First-principles data

compound	symmetry	case	method	remark	volume per atom [A^3/atom]	experimental value
MgZnSe2	R-3m	+1% biaxial strain in the (0001) plane	PET-MAD-S 1.6 (machine-learned potential)	-	20.0	-
cubic perovskite BaFeO₃	-	at 3 GPa	OFR2	-	11.6	BaFeO3 (R3m) at ambient pressure: volume = 13.08 Å³/atom (293 K, diffraction)
Rb₂AgAlBr₆	#225	-	SevenNet-l3i5 (machine-learned potential)	-	31.7	-
CuScSe₂	#156	-	PET-MAD-S 1.6 (machine-learned potential)	-	24.1	-
V₃Ru	#71	-	MS-PBEl	-	13.2	-
zinc-blende CaO	-	-	MACE-MPA-0 (machine-learned potential)	-	18.5	CaO (Fm-3m): volume = 13.95 Å³/atom (298 K, diffraction)
MgPb₄Te₄Se	#12	-	PET-OMAD-S (machine-learned potential)	-	30.8	-
Be₂SnGeAs₄	#82	(001)-plane biaxial strain: +2%	DFT (r2SCAN)	-	21.5	-
SnTe3	P4/mmm	-	DFT (PBEsol)	-	31.2	-
MgScYAl	#216	-	DFT (PBEsol)	-	22.2	-
ScHf₄N₄	#87	-	HISS	-	12.8	-
CdAs₂	#98	at 4.5 GPa	PET-OMAD-S (machine-learned potential)	-	22.6	-
TaMo4	I4/mmm	-	PET-OMat-S (machine-learned potential)	-	16.2	-
CaRu₂GeP	#107	-	MS-PBEl	-	17.0	-
Na₂Pd₃O₄	#71	under uniaxial strain of -1% in the [001] direction	r²SCAN+D3(BJ)	-	11.9	-
ScGaAlN₃	#107	under uniaxial strain of +1.6% in the [001] direction	PET-OMat-S (machine-learned potential)	-	10.1	-
AlGaS₂F₂	#6	-	vdW-DF-cx	-	19.5	-
Cu₃As	#182	-	MACE-MPA-0 (machine-learned potential)	-	15.3	Cu3As (P-3c1): volume = 13.48 Å³/atom (diffraction)
Ni₇Ag	#225	-	r²SCAN-L	-	11.6	-
AgCd₂GaTe₄	#31	-	DFT (r2SCAN)	-	33.0	-
orthorhombic AgCNS	-	-	PET-OMAD-S+D3(BJ) (machine-learned potential)	-	17.9	volume = 20.16 Å³/atom (diffraction)
Mg₄LaSi₃	#123	-	hybrid DFT (HSE06)	-	21.3	-
Mg2Pt3As	R-3m	-	MS-PBEl	-	16.6	-
SrMgAgSn₂	#119	under uniaxial strain of -3% in the [001] direction	hybrid DFT (HSE06)	-	26.3	-
CdZn₂SSe₂	#8	under uniaxial strain of +2% in the [100] direction	DFT (PBEsol)	-	23.2	-
Ag₃Al₅	#25	-	EAM (force field)	-	16.7	-
Sc2YAl2N5	R3m	-	DFT (PBEsol)	-	10.6	-
NiCu3In2	P-3m1	-	mBEEF	-	14.3	-
GaAlS2Se	Cm	-2.4% uniaxial strain along [010]	DFT (LDA)	-	21.3	-
Nb₃Se	#223	-	HSE03	-	16.7	-
ZrS	P4/nmm	-	PET-OMat-S (machine-learned potential)	-	18.1	volume = 19.88 Å³/atom (diffraction)
LiClF₆	#148	-	DFT (PBEsol)	doubtful	17.0	-